Simulation summary

Within DFT (LDA), NbRh5 (Cmmm) (-1.2% biaxial strain in the (001) plane) is found to have a density of electronic states g(E) within roughly 0.2 eV on either side of the Fermi level of 0.825 states/eV per atom.

trigonal La₂CuAl₃ (P3m1, No. 156) was studied in MACE-MPA-0 (machine-learned potential), where its formation energy equals -0.39 eV/atom.

orthorhombic ordered Sn₀.₅Ge₀.₂Si₀.₃ (Imm2, No. 44) ((100) in-plane biaxial strain of -1.6%) was studied in DFT (PBEsol), where its V/N equals 27.0 A^3/atom.

Within DFT (PBEsol), cubic Ce₃AlN (Pm3̄m, No. 221) is found to have a minimum optical phonon frequency ω_min at the Γ point (imaginary modes negative) of 90.64 1/cm.

tetragonal ordered Cs₀.₅Rb₁.₅Se (P4̄m2, No. 115) was studied in DFT (r2SCAN), where its Γ-point frequency of the computational cell's topmost phonon branch equals 107.7 1/cm.

monoclinic In₂SnBr₂I₂ (C2/m, No. 12) was studied in DFT (PBEsol), where its directional harmonic mean hole mass ⟨1/mh*⟩⁻¹ equals 0.462 m_e, its polycrystalline shear modulus in the Voigt-Reuss-Hill approximation equals 7.10 GPa, its VRH Young's modulus equals 18.82 GPa, its ν (Hill average) equals 0.325 and its longitudinal wave speed cL in a polycrystal equals 2.328 km s⁻¹.

orthorhombic CdLaY (Cmcm, No. 63) was studied in DFT (PBEsol), where its minimum optical phonon frequency ω_min at the Γ point (imaginary modes negative) equals 59.02 1/cm, its electron-phonon mass enhancement parameter λ equals 0.456 and its electron mean free path at 300 K equals 3.478 nm.

tetragonal Ba₃Lu₂O₇ (I4/mmm, No. 139) ((110) in-plane biaxial strain of +2%) was studied in DFT (PBEsol), where its minimum optical phonon frequency ω_min at the Γ point (imaginary modes negative) equals 28.80 1/cm.

monoclinic Cd₂Zr₃O₈ (C2/m, No. 12) (-0.8% strain applied along the [001] axis) was studied in DFT (r2SCAN), where its εs equals 18.0.

Sr2Sc (R-3m) was studied in DFT (PBEsol), where its mean ρ0 × λ over crystal directions equals 19.76 10⁻¹⁶ Ω m², its product of resistivity and electron mean free path in the ab plane equals 19.98 10⁻¹⁶ Ω m², its product of resistivity and electron mean free path along the c direction equals 19.34 10⁻¹⁶ Ω m², its ν (Hill average) equals 0.318, its longitudinal wave speed cL in a polycrystal equals 3.012 km s⁻¹ and its transverse acoustic velocity vT in polycrystalline form equals 1.556 km s⁻¹.

orthorhombic AlB₂N₃ (Imm2, No. 44) (-0.5% strain applied along the [010] axis) was studied in DFT (PBEsol), where its minimum optical phonon frequency ω_min at the Γ point (imaginary modes negative) equals 348.9 1/cm, its average lattice thermal conductivity at 300 K equals 153.9 W/m·K and its directionally averaged lattice thermal conductivity at 300 K without isotope scattering equals 163.2 W/m·K.

cubic potassium lithium sulphate (KLiSO₄) (F4̄3m, No. 216) was studied in SevenNet-0 (machine-learned potential), where its V/N equals 16.6 A^3/atom. In the lab, KLiSO4 (P63) shows a volume of 14.12 Å³/atom (diffraction).

trigonal MoVS₂Se₂ (P3m1, No. 156) (3 GPa) was studied in BEEF-vdW, where its density of electronic states g(E) within roughly 0.2 eV on either side of the Fermi level equals 0.248 states/eV per atom, its spin polarisation in the vicinity of the Fermi level equals -54.64 % and its maximum spin magnetic moment on a single atom equals 0.841 μ_B.

Within DFT (r2SCAN), hexagonal Ba₂Ga₃Si (P6/mmm, No. 191) is found to have a formation energy of -0.59 eV/atom.

tetragonal Mg₆SiAl (P4/mmm, No. 123) was studied in PET-MAD-S 1.6 (machine-learned potential), where its compression modulus equals 49 GPa.

Within MVS, monoclinic Ga₂SbTe₃Se (Cm, No. 8) is found to have a density of electronic states g(E) within roughly 0.4 eV on either side of the Fermi level of 0.432 states/eV per atom.

hexagonal YPd₂Al (P6₃/mmc, No. 194) was studied in DFT (r2SCAN), where its length of lattice vector a equals 4.348 Å, its lattice constant c equals 9.142 Å, its mass density equals 7.293 g/cm^3, its average distance from each atom to its closest neighbor equals 2.698 Å, its minimum first-shell distance around Al equals 2.609 Å and its longest Al–neighbour distance in the first coordination sphere equals 2.609 Å. Experimentally, it has a = 4.339, c = 9.105 Å (single crystal, single-crystal X-ray diffraction).

monoclinic MgYCuP₂ (Cm, No. 8) was studied in MS-PBEl, where its V/N equals 19.1 A^3/atom.

Within vdW-DF3-opt1, trigonal AgHgBiF₆ (P3, No. 143) is found to have a formation energy of -1.87 eV/atom.

rhombohedral ordered Ca₂AsBr₀.₅I₀.₅ (R3̄m, No. 166) (shear strain of +4.5% between the [112̄0] and [11̄00] directions) was studied in SevenNet-0 (machine-learned potential), where its E_strain equals 3.204 meV per atom and its shear stress component equals 0.753 GPa.

Within DFT (r2SCAN), K2MgSnTe4 (I-42m) (remark: without LO-TO splitting) is found to have a highest phonon wavenumber at q = 0 (without LO–TO splitting) of 251 1/cm.

cubic CaAlF₆ (Fm3̄m, No. 225) (+1.5% strain applied along the [111] axis) was studied in vdW-DF3-opt1, where its V/N equals 16.4 A^3/atom.

monoclinic IrInO₄ (P2₁/c, No. 14) was studied in SevenNet-l3i5 (machine-learned potential), where its V/N equals 12.2 A^3/atom.

orthorhombic Nb₃MoCN₂ (Immm, No. 71) was studied in vdW-DF2, where its V/N equals 12.6 A^3/atom.

Within DFT (PBEsol), tetragonal ordered Zn₀.₂Hg₀.₈Se (I4̄m2, No. 119) (remark: without LO-TO splitting) is found to have a highest phonon wavenumber at q = 0 (without LO–TO splitting) of 196 1/cm.

rhombohedral CsCu₂BiCl₆ (R3̄, No. 148) was studied in DFT (LDA), where its single-crystal elastic constant C33 equals 28.18 GPa, its single-crystal elastic constant C44 equals 3.59 GPa, its ν (Hill average) equals 0.428, its longitudinal wave speed cL in a polycrystal equals 2.649 km s⁻¹, its transverse acoustic velocity vT in polycrystalline form equals 0.939 km s⁻¹ and its Debye temperature from elastic wave velocities equals 101.7 K.

cubic VPdSb (F4̄3m, No. 216) (2.5 GPa) was studied in DFT (LDA) (remark: without LO-TO splitting), where its highest phonon wavenumber at q = 0 (without LO–TO splitting) equals 201 1/cm.

tetragonal TiZrCrRu (P4mm, No. 99) was studied in DFT (r2SCAN), where its V/N equals 16.0 A^3/atom.

tetragonal niobium tetratelluride (NbTe₄) (P4/mcc, No. 124) was studied in hybrid DFT (HSE06), where its calculated VBM–CBM gap equals 0.00 eV. Measurements on it find a band gap of 0 eV (metallic, no gap).

Within DFT (PBEsol), rhombohedral InGa₂B₂Bi₅ (R3m, No. 160) (at the lattice parameters of InGa₂B₂Sb₅) is found to have a density of electronic states g(E) within roughly 0.2 eV on either side of the Fermi level of 0.194 states/eV per atom.

Within RS-DDH, AcKSe2 (R-3m) (-3% biaxial strain in the (0001) plane, other dimensions held) is found to have a calculated minimum direct band gap of 3.875 eV.

trigonal ordered Cd₀.₃₇₅Hg₀.₂₅Zn₀.₃₇₅S (P3m1, No. 156) was studied in PET-MAD-S 1.6+D3(BJ) (machine-learned potential), where its compression modulus equals 65 GPa.